rhombohedral BiFeO3 (R3c), +3.6% shear strain between [1-100] and [11-20] by HSE06 -> calculated smallest direct gap 3.556 eV, largest spin moment on one atom 4.062 μB, energy relative to the unstrained cell 2.829 meV/atom, shear stress 1.982 GPa [expt.: BiFeO3 (R3c): ordered moment 3.9 μB (for Fe, give or take 0.2, including the spin that spreads onto neighbouring oxygen, at 5 K, by inelastic neutron scattering, on a single crystal)]
H4ZnO2F2 (C2/m) by PBE0-1/3 -> calculated smallest direct gap 8.613 eV
BaSbSe2F (P21/c) by DD-RSH-CAM -> calculated smallest direct gap 2.526 eV
W3S2Se2Te2 (P3m1), under 1 GPa by GW (G0W0 from HSE06) (remark: doubtful: the step to a band edge, which was taken from another method's bands, may not hold here) -> calculated smallest direct gap 2.144 eV
HfSnPt2Se8 (P2/m) by HSE06 -> calculated smallest direct gap 1.389 eV
SrCaZnP2 (Cmc21), -2% isotropic strain within the (001) plane by PBEsol+D3(BJ) -> calculated smallest direct gap 0.994 eV
SrPtTeO6 (P312) by r2SCAN0 -> calculated smallest direct gap 5.269 eV
Sr4BaS5 (I4/m) by HSE06 -> calculated smallest direct gap 3.526 eV